Calculated properties

Q: What does r²SCAN give for PdTe2 (P-3m1) (at 6 GPa)?
A: The volume per atom is 23.0 Å³ per atom.
As measured, PdTe2 (P-3m1) at ambient pressure has a volume of 23.90 Å³/atom (113 K, diffraction).

Q: What does PET-OMat-S (machine-learned potential) give for LaB2 (I4/mmm) (on the lattice of LaC2)?
A: The lowest zone-centre optic mode frequency (negative when imaginary) is -78.64 cm⁻¹.

Task: estimate the r²SCAN result for GaTi2Si (P63/mmc).
Answer: volume per atom 17.2 Å³ per atom

Task: estimate the GGA-PBEsol result for HfTiGe2Si2 (F222) (+0.8% biaxial strain in the (010) plane).
Answer: electronic density of states near the Fermi level (within about 0.2 eV) 0.347 states/eV per atom, energy relative to the unstrained structure 2.425 meV/atom and average of the two in-plane principal stresses (tension taken as positive) 2.947 GPa